Calculated properties

Task: estimate the DFT-PBE result for FeCoP in Amm2.
Answer: cell volume per atom 10.9 Å³ per atom

Task: estimate the r2SCAN+D3(BJ)-ATM result for MgHfSi2O7 in #5 (biaxial ε∥ = +2.4%, (010) plane).
Answer: cell volume per atom 11.7 Å³ per atom

Task: estimate the PBE+D3(BJ) result for Sn2W2S7Se in P3m1.
Answer: cell volume per atom 19.8 Å³ per atom

Task: estimate the PBE+U result for BaErVO4 in P212121.
Answer: cell volume per atom 17.3 Å³ per atom

Q: What does PET-MAD-S 1.6+D3(BJ) (machine-learned potential) give for SrCaZrTiO6 in I-4?
A: The cell volume per atom is 12.4 Å³ per atom.

Task: estimate the DFT-PBE result for the Al-V compound AlV in #187 (biaxial ε∥ = +0.75%, (0001) plane).
Answer: cell volume per atom 14.7 Å³ per atom

Task: estimate the SevenNet-0 (machine-learned potential) result for Mg4TeSe3 in #160 (biaxial ε∥ = -1%, (0001) plane).
Answer: cell volume per atom 28.3 Å³ per atom

Task: estimate the DFT (r2SCAN) result for sodium niobium nitride (NaNbN2) in #166.
Answer: cell volume per atom 11.9 Å³ per atom

Task: estimate the DFT-PBEsol result for In2PAs in P3m1 (P3m1 order with 33% unlike pairs).
Answer: cell volume per atom 26.6 Å³ per atom

Task: estimate the MACE-MPA-0 (machine-learned potential) result for HfGeS4 in #65 (under an applied pressure of 1 GPa).
Answer: cell volume per atom 20.7 Å³ per atom

Q: What does MACE-MPA-0 (machine-learned potential) give for the Fe-Co-Ni compound Fe2Co3Ni3 in #99 (biaxial ε∥ = -3%, (001) plane)?
A: The cell volume per atom is 10.9 Å³ per atom.

Q: What does DFT-PBEsol give for the Er-Nb-Mo compound ErNbMo4 in #216 (under uniaxial strain of -1% in the [110] direction)?
A: The cell volume per atom is 17.7 Å³ per atom.

Task: estimate the DFT-PBE result for O3-NaScO2 in #166 (under uniaxial strain of +1.2% in the [0001] direction).
Answer: cell volume per atom 12.1 Å³ per atom
In experiments on unstrained NaScO2 (R-3m), the volume is 11.77 Å³/atom (diffraction).

Task: estimate the DFT-PBE result for ZnBi2TiO6 in Amm2.
Answer: cell volume per atom 15.6 Å³ per atom

Task: estimate the PET-OMat-S (machine-learned potential) result for Fe6TeSe5 in #146 (under an applied pressure of 8 GPa).
Answer: cell volume per atom 14.4 Å³ per atom

Q: What does DFT-PBE give for wurtzite indium antimonide?
A: The cell volume per atom is 36.5 Å³ per atom.
Experiment gives InSb (F-43m) a volume of 34.12 Å³/atom (diffraction).

Q: What does DFT (LDA) give for Al3PAs2 in #44?
A: The cell volume per atom is 21.5 Å³ per atom.

Task: estimate the PET-MAD-S 1.6 (machine-learned potential) result for HfTi3Si8 in C222 (-1.2% biaxial strain in the (001) plane).
Answer: cell volume per atom 14.2 Å³ per atom

Q: What does PBEsol+U give for Cd3ZnS2Se2 in P3m1?
A: The cell volume per atom is 24.9 Å³ per atom.

Q: What does PET-MAD-S 1.6 (machine-learned potential) give for Ti2HfCN2 in #107 (biaxial ε∥ = -2.4%, (001) plane)?
A: The cell volume per atom is 10.2 Å³ per atom.

Task: estimate the GFN1-xTB (tight binding) result for titanium nitride (TiN) (under uniaxial strain of -1% in the [001] direction).
Answer: cell volume per atom 9.2 Å³ per atom
Measurements on unstrained TiN (Fm-3m) find a volume of 9.49 Å³/atom (diffraction).

Q: What does DFT-PBE give for 4H-germanium in #194 (biaxial ε∥ = +2%, (0001) plane)?
A: The cell volume per atom is 24.8 Å³ per atom.
Experimentally, unstrained Ge (Fd-3m) has a volume of 22.63 Å³/atom (diffraction).

Q: What does PET-OMAD-S (machine-learned potential) give for tantalum niobium tungsten silicide (TaNbW2Si8) in #65 (ordered Cmmm structure with 100% unlike-atom pairs)?
A: The cell volume per atom is 13.9 Å³ per atom.

Task: estimate the DFT-PBEsol result for zinc orthostannate (Zn2SnO4) in #122.
Answer: cell volume per atom 12.5 Å³ per atom

Task: estimate the PET-OMat-S (machine-learned potential) result for the Cu-Ta compound CuTa in #221.
Answer: cell volume per atom 15.1 Å³ per atom

Q: What does PBE+D3(BJ) give for WVAs2Cl2 in #187 (under an applied pressure of 6 GPa)?
A: The cell volume per atom is 16.1 Å³ per atom.

Q: What does SevenNet-0 (machine-learned potential) give for calcium thallium silicide (CaTl2Si2) in #99?
A: The cell volume per atom is 30.6 Å³ per atom.

Q: What does PET-OMAD-S (machine-learned potential) give for Ti2ZrMoSi4 in Pm?
A: The cell volume per atom is 15.0 Å³ per atom.

Q: What does MACE-MPA-0 (machine-learned potential) give for lithium nickel copper germanide (LiNi3Cu3Ge) in #38?
A: The cell volume per atom is 11.7 Å³ per atom.

Task: estimate the DFT (r2SCAN) result for high-temperature clinoenstatite (MgSiO3) in C2/c (-1.5% biaxial strain in the (001) plane).
Answer: cell volume per atom 10.5 Å³ per atom
As measured, unstrained MgSiO3 (Pbca) has a volume of 10.42 Å³/atom (diffraction).

Task: estimate the PET-OMat-S (machine-learned potential) result for cobalt tin fluoride (CoSnF6) in #225.
Answer: cell volume per atom 16.5 Å³ per atom
Measurements on CoSnF6 (R-3) find a volume of 13.65 Å³/atom (diffraction).

Q: What does SevenNet-l3i5 (machine-learned potential) give for TiGe2O6 in C2 (-1% biaxial strain in the (010) plane)?
A: The cell volume per atom is 16.1 Å³ per atom.